{"compound": "W3ZrS7Te", "space_group": "#156", "system": "at 1 gigapascals", "method": "GFN1-xTB (tight binding)", "remark": "doubtful: it relaxed to a cell whose proportions differ from the given one's by over 8%", "volume per atom [Å³ per atom]": 18.0}
{"compound": "CdSrSc4O8", "space_group": "P-31m", "method": "MACE-MPA-0 (machine-learned potential)", "volume per atom [Å³ per atom]": 17.3}
{"compound": "Ca2Ni2O5", "space_group": "#123", "system": "under biaxial strain of +1.2% in the (110) plane", "method": "DFT (PBEsol)", "volume per atom [Å³ per atom]": 11.1}
{"compound": "Ti6Si2BC", "space_group": "#12", "method": "r2SCAN meta-GGA", "volume per atom [Å³ per atom]": 13.9}
{"compound": "Y2C3", "space_group": "I-43d", "system": "at 4 GPa", "method": "DFT (PBEsol)", "volume per atom [Å³ per atom]": 13.1}
{"compound": "B4N2PSb", "space_group": "Cm", "method": "r2SCAN+rVV10", "volume per atom [Å³ per atom]": 11.4}
{"compound": "Sn3SeTe5", "space_group": "#156", "method": "rev-vdW-DF2", "volume per atom [Å³ per atom]": 30.2}
{"compound": "famatinite (Cu3SbS4)", "system": "+1.6% uniaxial deformation along [110]", "method": "PET-MAD-S 1.6 (machine-learned potential)", "volume per atom [Å³ per atom]": 19.5, "measured": "unstrained Cu3SbS4 (I-42m): volume = 19.55 Å³/atom (diffraction)"}
{"compound": "HfWN2", "space_group": "#174", "system": "under biaxial strain of -0.8% in the (10-10) plane", "method": "DFT-LDA", "volume per atom [Å³ per atom]": 11.1}
{"compound": "Y2BiS2", "space_group": "#139", "method": "HSE06 hybrid DFT", "volume per atom [Å³ per atom]": 28.4}
{"compound": "SrNb2Se6", "space_group": "P-31m", "method": "DFT (PBEsol)", "volume per atom [Å³ per atom]": 27.1}
{"compound": "Ru7Al", "space_group": "#225", "method": "DFT (PBEsol)", "volume per atom [Å³ per atom]": 13.4}